Calculated properties

Crystal	Symmetry	System	measured	Method	Remark	Result
Hf2WMo3N6	P3m1	+1.6% uniaxial strain along [0001], other dimensions held	-	r2SCAN+rVV10	-	density of states within about 0.4 eV of the Fermi level 0.392 states/eV per atom
IrGe	Pnma, No. 62	+1% biaxial strain parallel to (001), zero out-of-plane strain	unstrained IrGe (Pnma): band gap 0 eV (a metal, no gap)	optB88-vdW	-	calculated band gap 0.00 eV
Ir2Pt2GeSi3	Pm, No. 6	+1% (001) biaxial strain	-	r2SCAN meta-GGA	-	longest distance from Ir to its first shell of neighbours 3.069 Å; strain normal to the (001) plane -0.869 %
PdNiSi2	Pmn21, No. 31	+2% biaxial strain parallel to (010), zero out-of-plane strain	-	DFT (PBE)	-	density of states at the Fermi level 0.339 states/eV per atom; energy relative to the unstrained cell 11.31 meV/atom; mean in-plane stress, positive in tension 6.212 GPa
Ti7TaSiC3	Cm, No. 8	+3% shear deformation between [001] and [010]	-	DFT (PBE)	-	density of states within about 0.4 eV of the Fermi level 0.707 states/eV per atom; energy relative to the unstrained cell 0.656 meV/atom; shear stress 0.445 GPa
La6AgIn	P-6m2, No. 187	-	-	DFT (PBEsol)	without LO-TO splitting	highest zone-center phonon frequency 135 cm⁻¹
CuZr	Pm-3m, No. 221	+3% (111) biaxial strain	unstrained CuZr (amorphous, metallic glass): density 7.33 g/cm³; unstrained CuZr (Pm-3m): a = 3.262 Å (experimental value quoted from Pearson's handbook)	DFT-LDA	-	lattice constant a 3.227 Å; density 7.668 g/cm³; mean distance to the nearest neighbour 2.686 Å; shortest distance from Cu to its first shell of neighbours 2.686 Å; longest distance from Cu to its first shell of neighbours 2.829 Å
SnSi3	R-3m, No. 166	at the lattice parameters of GeSi3	-	DFT (PBE)	-	density of states within about 0.2 eV of the Fermi level 0.075 states/eV per atom
Ba2BiSbO6	R-3, No. 148	+1.6% (10-10) biaxial strain	unstrained Ba2BiSbO6 (R-3): volume 15.66 Å³/atom (diffraction)	DFT (PBEsol)	-	volume 15.7 Å³ per atom
TiWAl6	Cmmm, No. 65	-	-	PET-MAD-S 1.6 (machine-learned potential)	-	volume 15.1 Å³ per atom
Mg7SeTe6	R-3m, No. 166	+2.4% (0001) biaxial strain	-	DFT (PBE)	-	volume 26.6 Å³ per atom
SnGe3O8	C2/m, No. 12	+0.5% [001] uniaxial strain	-	DFT (PBEsol)	-	hole mass (harmonic mean over directions) 1.319 m_e